EuAg4Sb2 (R-3m): theory against experiment

### Lattice constant c
| source | value | notes |
|---|---|---|
| DFT-PBE | 24.64 Å | calculated |
| DFT-PBEsol | 24.08 Å | calculated |
| measured | 24.689 Å | single crystal, single-crystal X-ray diffraction |

### Net moment
| source | value | notes |
|---|---|---|
| LDA+U+SOC | 0.995 μB/atom | calculated |
| DFT-PBEsol | 0.979 μB/atom | calculated |
| DFT (r2SCAN) | 0.991 μB/atom | calculated |
| hybrid DFT (HSE06) | 1.004 μB/atom | calculated |
| measured | 0.9857 μB | saturation moment per atom, trigonal CaCu4P2-type, single crystal, in a saturating field, 2 K, VSM magnetisation |

### Volume
| source | value | notes |
|---|---|---|
| DFT (r2SCAN) | 22.76 Å³/atom | calculated |
| DFT-PBEsol | 21.48 Å³/atom | calculated |
| hybrid DFT (HSE06) | 23.38 Å³/atom | calculated |
| MACE-MPA-0 (machine-learned potential) | 23.27 Å³/atom | calculated |
| measured | 22.72 Å³/atom | 295 K, diffraction |

### Lattice constant a
| source | value | notes |
|---|---|---|
| DFT-PBE | 4.753 Å | calculated |
| DFT-PBEsol | 4.651 Å | calculated |
| measured | 4.719 Å | trigonal CaCu4P2-type, single crystal, 300 K, hexagonal setting, powder XRD |
| measured | 4.724 Å | single crystal, single-crystal X-ray diffraction |